Compound  Symmetry  Case  experiment  Theory  Remark  ω_max(Γ) [cm^-1]
CoSe  P63/mmc  -  -  DFT-r2SCAN  without LO-TO splitting  215
Ti2HfPb3O9  P4mm  -  -  DFT-PBE  without LO-TO splitting  848
HfGeSi  F222  -  -  PET-OMat-S (machine-learned potential)  without LO-TO splitting  317
GeSb2S4  R3m  -  -  r²SCAN+rVV10  without LO-TO splitting  296
ZrO2  P42/nmc  +2.4% biaxial strain in the (001) plane  unstrained ZrO2 (tetragonal, P42/nmc): highest zone-centre phonon 648 cm⁻¹ (powder, Raman spectroscopy)  rigid-ion Morse (force field)  doubtful; without LO-TO splitting  725
AlZn2Li2Sb  R3m  -  -  MACE-MPA-0 (machine-learned potential)  without LO-TO splitting  311
PdCs2I6  Fm-3m  +2% uniaxial strain along [110]  -  MACE-MPA-0 (machine-learned potential)  without LO-TO splitting  183
Al2GaSb2As  Imm2  -  -  DFT-PBE  without LO-TO splitting  334
GaIn2NAs2  P3m1  -  -  DFT-PBE  without LO-TO splitting  482
CaSrGe2O6  P4/mmm  -  -  DFT-PBE  without LO-TO splitting  731
InPd  Pm-3m  -1.5% uniaxial strain along [001], other dimensions held  -  DFT-PBEsol  without LO-TO splitting  152
cubic niobium carbide  -  -  zone-centre TO phonon 17 THz (zone-centre optical mode, TO and LO not distinguished)  DFT-PBEsol  without LO-TO splitting  541
HgNi2Si  P4/mmm  at 4 GPa  -  DFT-PBE  without LO-TO splitting  324
ordered PtNiGe0.5Si1.5  P4mm  -  -  PET-OMat-S (machine-learned potential)  without LO-TO splitting  425
ordered Ge0.2Si0.8C  R3m  -  -  GFN1-xTB (tight binding)  without LO-TO splitting  770
AgLaO2  P63/mmc  at 20 GPa  -  BLYP  without LO-TO splitting  707